{"compound": "trigonal AlBCO", "space_group": "P3m1", "system": "free-standing 2D crystal, thickness of 3 layers", "method": "rev-vdW-DF2", "mean distance to the nearest neighbour [Å]": 1.712, "height between the outermost atoms [Å]": 14.05, "mean spacing of the layers [Å]": 5.626}
{"compound": "monoclinic GaVTe4", "space_group": "P2/m", "method": "HSEsol", "largest spin moment on one atom [μB]": 1.863}
{"compound": "trigonal Ti3CN2", "space_group": "P-3m1", "system": "(10-10) facet, 5.2 Å slab", "method": "DFT (PBE)", "work function [eV]": 3.8}
{"compound": "rhombohedral ordered Sc0.5Ga0.5N", "space_group": "R-3m", "system": "(10-10) facet, 3.6 Å slab", "method": "optB88-vdW", "electron affinity [eV]": 3.8}
{"compound": "trigonal HfSSe", "space_group": "P3m1", "method": "DFT-LDA", "remark": "doubtful: it includes the strain energy of another functional's geometry", "formation energy [eV per atom]": -1.5}
{"compound": "wurtzite lithium chloride", "method": "HSE06+D3(BJ)", "calculated band gap [eV]": 7.3, "experiment": "LiCl (Fm-3m): band gap = 9.4 eV"}
{"compound": "hexagonal rhodium monoboride", "space_group": "P63/mmc", "method": "MACE-MPA-0 (machine-learned potential)", "volume [Å³ per atom]": 10}
{"compound": "orthorhombic PdSn4", "space_group": "Ccce", "method": "WC", "density of states within about 0.2 eV of the Fermi level [states/eV per atom]": 0.332}
{"compound": "orthorhombic HfTaSi", "space_group": "Fmmm", "method": "DFT (PBE)", "lattice constant a [Å]": 5.154, "lattice constant b [Å]": 8.821, "lattice constant c [Å]": 9.126}
{"compound": "MgZnTe2", "space_group": "R3m", "system": "Li substituting for Zn, 1 in 7", "method": "DFT (PBEsol)", "substitution energy [eV]": 0.0}
{"compound": "tin", "system": "(110) thin film, thickness ≈ 10 Å", "method": "DFT (PBE)", "lattice constant a [Å]": 3.220, "lattice constant b [Å]": 8.364, "mean distance to the nearest neighbour [Å]": 3.006, "height between the outermost atoms [Å]": 8.201}
{"compound": "anti-Ruddlesden-Popper Sr4Sb2O", "method": "DFT (PBE)", "remark": "doubtful: it includes the strain energy of another functional's geometry", "formation energy [eV per atom]": -1.6}
{"compound": "RhGe", "space_group": "Pnma", "system": "(001) surface, 6.5 Å film", "method": "DFT (PBE)", "mean distance to the nearest neighbour [Å]": 2.461, "distance between the film's outermost nuclei [Å]": 5.450, "shortest distance between two atoms [Å]": 2.456}
{"compound": "TiNi5BSi2", "space_group": "Amm2", "method": "MACE-MPA-0 (machine-learned potential)", "formation energy [eV per atom]": -0.5}
{"compound": "cubic Cs2TaCl6", "space_group": "Fm-3m", "method": "r2SCAN meta-GGA", "lattice constant a [Å]": 10.36, "experiment": "a = 10.329 Å (cubic K2PtCl6-type, 300 K, powder XRD)"}
{"compound": "HfZrTiN3", "space_group": "P3m1", "system": "neutral C interstitial, 24-atom cell, from the pure elements", "method": "DFT (PBE)", "remark": "doubtful: it includes the strain energy of another functional's geometry", "formation energy [eV]": 4.4}
{"compound": "rhombohedral ordered CoGe0.25Si0.75", "space_group": "R3", "system": "Cu-for-Co substitution (next to 6 Co, 1 Ge and 6 Si), substituted fraction x = 1/16", "method": "MACE-MPA-0 (machine-learned potential)", "substitution energy [eV]": 1.4}
{"compound": "rhombohedral SbBiSeTe2", "space_group": "R3m", "system": "free-standing 2D crystal, thickness of 2 layers", "method": "HSE06@PBE", "calculated smallest direct gap [eV]": 0.733}
{"compound": "monoclinic In2GaAlO6", "space_group": "Cm", "system": "neutral Al antisite on the In site (4-fold site), 30-atom host supercell", "method": "HSE06@PBE", "calculated widest gap near the Fermi level [eV]": 3.286, "calculated gap between filled and empty levels [eV]": 3.286}
{"compound": "dhcp Co", "space_group": "P63/mmc", "system": "(0001) surface, 13.9 Å film", "method": "DFT (PBEsol)", "density of states within about 0.2 eV of the Fermi level [states/eV per atom]": 0.971, "spin polarisation near the Fermi level [%]": -67.95, "largest spin moment on one atom [μB]": 1.786}
{"compound": "trigonal TiCuAl3", "space_group": "P3m1", "system": "(11-20) facet, 8.3 Å slab", "method": "DFT (PBE)", "density of states within about 0.2 eV of the Fermi level [states/eV per atom]": 0.772}
{"compound": "SrCdF4", "space_group": "P4/mmm", "method": "DFT (PBE)", "remark": "doubtful", "hole mass (harmonic mean over directions) [m_e]": 1.962}
{"compound": "Nb2AlC MAX phase", "system": "(10-10) facet, 8.1 Å slab", "method": "r2SCAN meta-GGA", "remark": "doubtful: it includes the strain energy of another functional's geometry", "surface energy [J/m²]": 2.9}
{"compound": "monoclinic InGaAlBP4", "space_group": "Cm", "method": "DFT-LDA", "remark": "doubtful: it includes the strain energy of another functional's geometry", "energy of mixing from Ga2AlBP4 and In2AlBP4 in the Cm structure [meV/atom]": 4.634}
{"compound": "tetragonal Ga2AlPAs2", "space_group": "I-4m2", "system": "(100) facet, 5.9 Å slab", "method": "DFT (PBE)", "ionization potential [eV]": 5.1}
{"compound": "vanadium dioxide(B)", "system": "(001) facet, 18.5 Å slab", "method": "r2SCAN+D3(BJ)-ATM", "calculated band gap [eV]": 0.0, "experiment": "VO2 (C2/m): band gap = 0.6 eV (give or take 0.1, in a phase that strain holds, at an unstated temperature, by infrared spectroscopy and ellipsometry, on a twinned crystal)"}
{"compound": "cubic CaSn3Te4", "space_group": "Pm-3m", "method": "DFT (PBEsol)", "formation energy [eV per atom]": -0.6}
{"compound": "tetragonal antimony oxybromide", "space_group": "P4/nmm", "method": "HSE06 hybrid DFT", "calculated band gap [eV]": 2.3}
{"compound": "hexagonal ordered Ta0.5Nb0.5N", "space_group": "P-6", "system": "Hf-for-Ta substitution (3-fold site), substituted fraction x = 1/9", "method": "DFT (PBE)", "density of states within about 0.4 eV of the Fermi level [states/eV per atom]": 0.107}
{"compound": "rhombohedral K4ZnP2", "space_group": "R-3m", "system": "neutral Zn vacancy, 28-atom supercell at +1% (0001) epitaxial strain", "method": "PBE0", "remark": "doubtful", "calculated widest gap near the Fermi level [eV]": 1.451}
{"compound": "cubic NaLiSiH6", "space_group": "F-43m", "system": "(110) facet, 10.0 Å slab", "method": "DFT-LDA", "remark": "doubtful: it includes the strain energy of another functional's geometry", "surface energy [J/m²]": 0.5}
{"compound": "L12 Fe3Ge", "system": "(111) facet, 4.2 Å slab", "method": "r2SCAN meta-GGA", "remark": "doubtful: it includes the strain energy of another functional's geometry", "surface energy [J/m²]": 1.7}